Calculated properties

Within r²SCAN+rVV10, Sr5PtSe4 (space group R-3m, #166) is found to have a volume of 30 Å³/atom.
In the lab, Sc3In (P63/mmc) shows a volume of 23.13 Å³/atom (diffraction). hexagonal Sc3In was studied in r2SCAN meta-GGA, where its volume equals 23 Å³/atom.
Within r2SCAN meta-GGA, Ag4Ir6O19 (space group Imm2, #44) is found to have a volume of 14 Å³/atom.
Within r2SCAN meta-GGA, Ba35GdInGe15O4 (space group Pm, #6) is found to have a volume of 36 Å³/atom.